* tetragonal Mg₂Ir₂Ga (P4/mbm), neutral Ga vacancy defect, periodic cell with 40 atoms: PBEsol density of states within about 0.4 eV of the Fermi energy 0.406 states/eV per atom
* Cu8Al (I4/mmm): WC (remark: doubtful: it includes the strain energy of another functional's geometry) ΔE_f -0.09 eV per atom
* orthorhombic PtAu₄Ag(010) (Cmc2₁), 14.8 Å slab: rMS-RPBEl work function φ 4.92 eV
* tetragonal YMoO₄ (I4₁/amd): PBEsol+DMFT largest long-lived d-shell local moment in the paramagnetic state 0.818 μB, maximum instantaneous local moment of a d shell 1.633 μB
* triclinic Cs₃CuF₆ (P1̄), neutral F vacancy defect (site 3 of 3), 30-atom cell, μ_i = μ_i(pure element): HSE06 (remark: doubtful: it includes the strain energy of another functional's geometry) defect formation energy 1.53 eV
* orthorhombic Au₂BrI (Cmme), Co at the Au position (6-fold site), 1 in every 16 substituted: r2SCAN+rVV10 energy of substitution 0.61 eV
* rhombohedral Ti₃AlC (R3̄m), Pb at the Ti position, 1 in every 21 substituted: HSE03 density of states within about 0.4 eV of the Fermi energy 0.558 states/eV per atom
* wolframite-type MgWO4 (P2/c), Cd substituting for W, 1 in 4: PBEsol energy of substitution 12.34 eV
* tetragonal ScSnTe (P4/nmm): r2SCAN atomic volume 25.3 Å^3/atom
* hexagonal Sc₇P₃ (P6₃mc), neutral P vacancy defect, periodic cell with 40 atoms: r2SCAN mean outward relaxation of the nearest neighbours around the defect -0.030 Å, largest host-atom relaxation distance 0.188 Å
* monoclinic Cs₂U₂HfTiTe₁₀ (P2/m): r2SCAN net magnetization 0.26 Bohr magnetons per atom
* orthorhombic Ca₄CuAg₃Co₂O₄S₄ (C222): PBEsol (remark: doubtful) maximum spin magnetic moment on a single atom 1.683 μB
* monoclinic Pb₃Sn₃Te₂Se₄ (Cm): MACE-MPA-0 (machine-learned potential) ΔE_f -0.45 eV per atom
* orthorhombic BaMo₂F₈ (Immm): SevenNet-l3i5 (machine-learned potential) (remark: not the ground state) lowest zone-center optical phonon frequency (negative if imaginary) 43.49 cm⁻¹
* tetragonal Rb₃MgH₅ (I4/mcm), Bi at the Mg position, 1 in every 4 substituted: r2SCAN total magnetization of the cell 1 μB, maximum spin magnetic moment on a single atom 0.257 μB
* α-SrCN2 (Pnma), Ge substituting for N (site 1 of 2), 1 in 16: r2SCAN total magnetization of the cell 1 μB, maximum spin magnetic moment on a single atom 0.105 μB
* Sc4BBrCl4 (C2/m), (010) surface, 3.6 Å film: r2SCAN+SOC calculated direct band gap 0.463 eV
* Sr2SnO4 (Cmce), Ir substituting for Sn, 1 in 4: vdW-DF2 (remark: doubtful: it includes the strain energy of another functional's geometry) energy of substitution 2.85 eV
* trigonal CdHgTe₂ (P3m1): PET-OMat-S (machine-learned potential) ΔE_f -0.31 eV per atom
* CoPdGe4 (R-3m): PBEsol density of states within about 0.4 eV of the Fermi energy 0.379 states/eV per atom
* tetragonal YPd₉In₂ (P4/mmm), Cu at the Pd position (site 4 of 4), 1 in every 18 substituted: PET-OMat-S (machine-learned potential) energy of substitution 0.31 eV
* monoclinic FeNi₄Al(100) (C2/m), 3.8 Å slab: r2SCAN (remark: doubtful: it includes the strain energy of another functional's geometry) surface energy σ 2.41 J/m^2
* tetragonal Ir₅Ge₇ (I4mm), neutral Ge vacancy defect (site 2 of 3), periodic cell with 36 atoms: vdW-DF-cx density of states within about 0.4 eV of the Fermi energy 0.415 states/eV per atom
* hexagonal ScMn₆Sn₆ (P6/mmm), In at the Sn position (site 3 of 3), 1 in every 18 substituted: PBEsol cell length a 5.330 Å, unit cell dimension c 8.798 Å, avg. dopant–NN distance (14 neighbors) 3.072 Å, volume change per atom 0.146 %
* tetragonal Mg₃ScNi₄(110) (P4/mmm), 10.9 Å slab: BLYP calculated band-gap energy 0.00 eV
* rhombohedral LaH₂Cl (R3̄m), 2D form, 2-layer slab: LDA EA 4.22 eV
* GeSi3 (P-4m2), P substituting for Ge (site 1 of 2), 1 in 12: PET-OMat-S (machine-learned potential) energy of substitution 0.05 eV
* orthorhombic CaZnSn (Cmc2₁): PBEsol atomic volume 22.9 Å^3/atom [experiment: CaZnSn (P63mc): volume = 23.86 Å³/atom (diffraction)]
* monoclinic Al₃B₅N₅P₃ (Cm), 2D form, 2-layer slab: rVV10 (remark: doubtful: the cell may not be fully relaxed) EA 4.09 eV
* cubic CdO₂, neutral Li interstitial defect, Cd-rich limit, 24-atom supercell: HSE06 (remark: doubtful: it includes the strain energy of another functional's geometry) defect formation energy -0.55 eV
* C15 TiCo2 (Fd-3m): PBEsol+SOC density of states within about 0.4 eV of the Fermi energy 1.415 states/eV per atom
* MgHg2ZnSe4 (I-42m): PBEsol elastic stiffness coefficient c44 24.47 GPa, frequency of the highest optical mode at Γ in the computed cell 273.7 cm⁻¹, mixing enthalpy with respect to I4̄2m Hg₃ZnSe₄ and I4̄2m Mg₃ZnSe₄ 6.144 meV per atom, Poisson's ratio (Hill) 0.358, longitudinal wave velocity of the polycrystalline aggregate 3.459 km/s, S-wave velocity of the polycrystalline material 1.627 km/s